First-principles data

Formula  Space group  Case  Method  Remark  Result  measured
PdRu8  I4/mmm  -  PBEsol  -  bulk modulus B 320 GPa  -
Ba2Ca2Hg4BiSb3  Cm  -  PBEsol  -  average first-shell bond length around the Hg site 3.089 Å  -
MnCuZn6  P4/mmm  +3% biaxial strain in the (001) plane, other dimensions held  PBEsol  doubtful  E(ε) − E(0) 15.66 meV/atom  -
CdHg3S2Te2  R3m  -  MACE-MPA-0 (machine-learned potential)  -  single-crystal elastic constant C44 10.97 GPa; isotropic Poisson ratio (VRH) 0.347; longitudinal sound speed in the polycrystalline material 2.909 km s⁻¹; polycrystalline shear wave velocity 1.408 km s⁻¹; Debye temperature from elastic constants 148.3 K  -
PtLi8  I4/mmm  -  PET-OMAD-S (machine-learned potential)  -  bulk modulus B 21 GPa  -
SrZrTeO6  P312  pressure: 9 GPa  HSE06  -  calculated band gap 4.8 eV  -
Sc6Ru4FeCo  P4/mmm  +2% uniaxial strain along [100]  PBEsol  doubtful  E(ε) − E(0) 3.475 meV/atom  -
CdPb2ZnO4  Imm2  at 5 GPa  HSE06  -  conduction-band effective mass 0.24 m_e  -
cubic GeSe  -  pressure: 2 GPa  rev-vdW-DF2  -  atomic volume 22 Å3/atom  GeSe (Pnma) at ambient pressure: volume 22.91 Å³/atom (diffraction)
MgZn3Se4  P-43m  -  evGW@r2SCAN  -  calculated band gap 3.2 eV  -
TiCu2Al  P6_3/mmc  -  revTPSS  -  density of states N(E) averaged over approximately E_F ± 0.2 eV 0.427 states/eV per atom  -
Sc2TiNbGe2  P-4m2  -  revTPSS  -  density of states N(E) averaged over approximately E_F ± 0.2 eV 0.823 states/eV per atom  -
SiN2  Pa-3  -1.2% uniaxial strain along [001]  mBEEF  -  calculated band gap 5.9 eV  -
ScTe  P6_3/mmc  -  r²SCAN  -  atomic volume 26 Å3/atom  volume 24.71 Å³/atom (293 K, diffraction)
V7Ru  Im-3m  -  PBEsol  -  atomic volume 13 Å3/atom  -
MnNiAl2  P4/mmm  -  r²SCAN  -  density 5.476 g/cm³; mean nearest-neighbor separation 2.518 Å; a 2.803 Å; lattice constant c 6.470 Å; average distance from the Mn site to its 8 nearest neighbors 2.644 Å  -